DFT results

Formula & Space group & System & observed & Theory & Remark & Result \\
\hline
BaSeBr & Immm & - & - & HSE06 & - & calculated direct band gap 2.906 eV \\
TiPdPb & #216 & - & - & QSGW & - & calculated direct band gap 1.491 eV \\
CuNbO₃ & #14 & under biaxial strain of +2% in the (001) plane, other dimensions fixed & unstrained CuNbO3 (C2/m): smallest direct gap = 2.09 eV (powder, diffuse reflectance) & HSE06 & - & calculated direct band gap 2.058 eV; median photon energy hν for optical transitions 6.059 eV \\
Al₄BNP₄ & #160 & - & - & PBEsol & - & calculated direct band gap 0.413 eV \\
B₅AlP₅As & #156 & +3% uniaxial deformation along [112̄0] & - & MGGAC & doubtful: the gap is so narrow that the bands may be crossed or inverted & calculated direct band gap 1.560 eV \\
SrAg2Te2 & I4/mmm & - & - & evGW0@r2SCAN & - & calculated direct band gap 1.314 eV \\
GaAl4Sb5 & I-4m2 & - & Al0.8Ga0.2Sb (alloy, F-43m): band gap = 1.49 eV (300 K, cast ingot, p-type 8.6e17 to 2.8e18 cm-3, optical) & mTASK & - & calculated direct band gap 1.848 eV \\
C₅H₈N₄O₄ & #9 & - & - & optB88-vdW & - & calculated direct band gap 3.338 eV \\
Th₄N₂Bi₂SO & #21 & - & - & LAK & - & calculated direct band gap 0.535 eV \\
α-arsenic tritelluride & #12 & - & band gap = 1.0 eV (298 K) & PBEsol+D3 & - & calculated direct band gap 0.490 eV \\
TiZr₃S₄Se₄ & #156 & - & - & HSE06+D3 & - & calculated direct band gap 1.033 eV \\
V₄Co₅Sb₅ & #82 & (100)-plane biaxial strain: -1% & - & HSE06 & - & calculated direct band gap 1.715 eV \\